Calculated properties

Crystal & Symmetry & observed & Theory & Result \\
\hline
BaCdAsF & P4/nmm, tetragonal & - & HSE06 & calculated minimum direct energy gap 1.65 eV; calculated band-gap energy (incl. SOC) 1.54 eV \\
Zn$_2$GaO$_2$N & P6$_3$mc, hexagonal & - & HSE06 & calculated minimum direct energy gap 2.51 eV; calculated band-gap energy (incl. SOC) 2.50 eV \\
Ga2GeO5 & Pnnm & - & HSE06 & calculated minimum direct energy gap 4.48 eV; calculated band-gap energy (incl. SOC) 4.48 eV \\
AlSiCN & P3m1 & - & HSE06 & calculated minimum direct energy gap 1.48 eV \\
Aurivillius-phase calcium bismuth tantalate & Cmc2$_1$, orthorhombic & - & HSE06 & calculated minimum direct energy gap 4.30 eV; calculated band-gap energy (incl. SOC) 4.04 eV \\
zinc blende gallium nitride & F$\bar{4}$3m, cubic & band gap 3.23 eV (zincblende, direct, modulated photoreflectance), band gap 3.3 eV (zincblende, 0 K, direct) & HSE06 & calculated minimum direct energy gap 3.05 eV; calculated band-gap energy (incl. SOC) 3.04 eV \\
CaCd(CO$_3$)$_2$ & R$\bar{3}$, rhombohedral & - & HSE06 & calculated minimum direct energy gap 6.35 eV \\
Pb$_5$Te$_4$Se & I4/mmm, tetragonal & - & HSE06 & calculated minimum direct energy gap 0.86 eV; calculated band-gap energy (incl. SOC) 0.11 eV \\
CaO (calcium oxide) & - & smallest direct gap 7.08 eV (assigned to Γ though others put the least direct gap at X, at an unstated temperature) & HSE06 & calculated minimum direct energy gap 5.73 eV \\
LaYO$_3$ (lanthanum yttrium oxide) & Ibca, orthorhombic & - & HSE06 & calculated minimum direct energy gap 5.23 eV \\
Cs$_2$GeO$_2$Se & Pbcm, orthorhombic & - & HSE06 & calculated minimum direct energy gap 3.28 eV; calculated band-gap energy (incl. SOC) 3.25 eV \\
Bi$_4$Se$_3$S$_3$ & R3m, rhombohedral & - & HSE06 & calculated minimum direct energy gap 0.92 eV \\